- Ba2SrInO [P4/mmm]: LDA electronic density of states near the Fermi level (within about 0.2 eV) 0.728 states/eV per atom
- BeLi2SiTe4 [I-4]: r2SCAN calculated band-gap energy 1.8 eV
- LuIrSi3 [I4mm]: rev-vdW-DF2 min. optical phonon freq. at Γ (imag. as negative) 32.33 cm^-1
- CdMgZnSSe2 [Cc]: PBE0-1/3 volume per atom 25 A^3/atom
- KNa2Au3SbP [R3m], biaxial ε_∥ = +1.6%, (0001) plane: r2SCAN calculated band-gap energy 0.6 eV
- L12 TaIr3 [Pm-3m], at 4 GPa: rMS-RPBEl electronic density of states near the Fermi level (within about 0.2 eV) 0.335 states/eV per atom, Fermi velocity averaged over the Fermi surface 6.418 10⁵ m/s
- Rb2NaRhI6 [P-3m1]: PBEsol heat of formation -1.1 eV/atom
- Ba2AuAlO4 [P4/mmm]: r2SCAN heat of formation -2.6 eV/atom
- YTaN2 [R-3m]: r2SCAN+SOC volume per atom 12 A^3/atom
- TiAuAl [Cmcm]: HSE06 electronic density of states near the Fermi level (within about 0.4 eV) 0.539 states/eV per atom
- HgCrF6 [R-3]: LDA+SOC electronic density of states near the Fermi level (within about 0.2 eV) 0.804 states/eV per atom, maximum local spin moment 1.846 μB, maximum absolute local orbital moment 0.087 μB
- Hf3TiSe5Te3 [P3m1]: PBEsol+DMFT max. long-lived d moment (PM state) 0.072 μB, max. instantaneous d moment 1.494 μB, quasiparticle mass enhancement 1/Z 1.082
- rhombohedral vanadium sesquioxide: r2SCAN electronic density of states near the Fermi level (within about 0.2 eV) 0.504 states/eV per atom, degree of spin polarisation around E_F 100 %, maximum local spin moment 1.660 μB [experiment: ordered moment = 1.2 μB (for V)]
- Pt2CuZn [Pmmm]: LDA calculated band-gap energy 0.0 eV
- Rh5Cd [P4/mmm]: r2SCAN lattice parameter along the a axis 2.737 angstrom, cell length c 11.65 angstrom, density ρ 11.93 g/cm^3, mean nearest-neighbor separation 2.672 angstrom, shortest Rh nearest-neighbour distance 2.649 angstrom, maximum first-shell bond length around rhodium 2.877 angstrom
- WV3S6Te2 [P3m1]: PBEsol (remark: doubtful: it includes the strain energy of another functional's geometry) heat of formation -0.8 eV/atom
- 2H-silicon carbide [P63mc], biaxial ε_∥ = +1.6%, (11-20) plane: r2SCAN volume per atom 11 A^3/atom [experiment: unstrained SiC (P63mc): volume = 10.34 Å³/atom (diffraction)]
- Mg6SnO8 [Fm-3m]: PBEsol Voigt-Reuss-Hill Poisson ratio ν_VRH 0.211, aggregate compressional wave velocity V_P 7.837 km s⁻¹, S-wave velocity of the polycrystalline material 4.741 km s⁻¹, θ_D from the mean sound velocity 714.1 K
- RbAuSe [Cmcm]: r2SCAN relative permittivity ε_r (electronic contribution, averaged over directions) 4.378, polarization-averaged long-wavelength refractive index 2.092
- Cu2SiS3 [Cmc21]: HISS calculated band-gap energy 2.8 eV [experiment: Cu2SiS3 (phase not stated): band gap = 2.56 eV]
- ordered TaTe0.25Se1.75 [P3m1]: HSE06+D3(BJ) calculated band-gap energy 0.0 eV
- magnesium thiogallate (MgGa2S4) [P-42m]: PBEsol electron effective mass 0.23 m₀
- ordered Ba0.5Sr0.5Te [R-3m], -1.5% uniaxial strain parallel to [11-20]: r2SCAN cell length c 23.99 angstrom, density ρ 4.918 g/cm^3, mean nearest-neighbor separation 3.400 angstrom, shortest Ba nearest-neighbour distance 3.492 angstrom, maximum first-shell bond length around barium 3.504 angstrom, mean strain normal to the load axis 0.431 %
- Mg4NiRh [Cmmm]: r2SCAN-L volume per atom 17 A^3/atom